DFT results

optB86b-vdW gives a free-standing 2D crystal of monoclinic WNbS₄ [Cm, no. 8] (layer number N = 1) (remark: doubtful: it includes the strain energy of another functional's geometry) an energy of formation of -1.0 eV/atom. DFT (PBE) gives the wurtzite indium(III) arsenide(112̄0) surface (4.4-Å-thick slab) an electron affinity of 3.5 eV. When InAs (zincblende, F-43m) is measured, the electron affinity is 4.9 eV (298 K). DFT (PBE) predicts that LaMnSi [P4/nmm] has a density of states within about 0.4 eV of the Fermi level of 0.818 states/eV per atom, a spin polarisation near the Fermi level of -46.00 % and a largest spin moment on one atom of 1.956 μB. Experiment gives it an ordered moment of 3.27 μB (for Mn, at 1.4 K, by neutron diffraction, on a polycrystal). MACE-MPA-0+D3(BJ) (machine-learned potential) gives rhombohedral Ga₃ScO₆ [R3̄, no. 148] an energy of formation of -2.4 eV/atom. PBE0@PBE predicts that a (001) slab of ZnP₂ (zinc diphosphide) (thickness of about 14 Å, with substitution of the outermost P by As) has a calculated band gap of 2.8 eV. PBE+D3(BJ) gives a free-standing 2D crystal of monoclinic W₃S₄Se₂ [Cm, no. 8] (2-layer) (remark: doubtful) an electron affinity of 3.4 eV. PET-OMat-S (machine-learned potential) gives Te substituting for As in In3AsSb2 [Cm] (1 in 5) a substitution energy of -0.2 eV. DFT-LDA gives AgPb [Pm-3m] a volume of 22 Å³/atom. DFT-LDA predicts that the (0001) surface of alpha-quartz SiO2 [P3221] (5.5 Å film) (remark: doubtful: it includes the strain energy of another functional's geometry) has a surface energy of 2.5 J/m2. When SiO2 (quartz, P3121) is measured, the mean surface energy is 0.78 J/m² (powder). r2SCAN meta-GGA predicts that Mg substituting for Ti in TiWC [P3m1] (1 in 9) has a density of states within about 0.4 eV of the Fermi level of 0.396 states/eV per atom. HSE06 hybrid DFT predicts that a neutral Se-on-Hf antisite in a sheet of ordered Hf₀.₇₅Ti₀.₂₅Se₂ (36-atom host supercell) has a calculated widest gap near the Fermi level of 1.126 eV and a calculated gap between filled and empty levels of 1.126 eV. DFT (PBEsol) predicts that F substituting for O in hexagonal La₂O₃ (lanthanum(III) oxide) [P6/mmm, no. 191] (substitution level 1/18) has a calculated widest gap near the Fermi level of 1.603 eV and a calculated gap between filled and empty levels of 0.000 eV. In the lab, undoped La2O3 (P-3m1) shows a band gap of 5.4 eV.